Crystal, Space group, Functional, Volume per atom [Å³/atom], measured
CsCl-type RhIn, Pm-3m, r2SCAN meta-GGA, 17, volume 16.32 Å³/atom (diffraction)
Mo2SeTe3, P3m1, PET-MAD-S 1.6+D3(BJ) (machine-learned potential), 24, -
Ga₃AlAs₃Bi, Pm, PET-OMat-S (machine-learned potential), 26, -
germanium, Ia3̄, GFN1-xTB (tight binding), 23, "Ge (Fd-3m): volume 22.64 Å³/atom (298 K, diffraction)"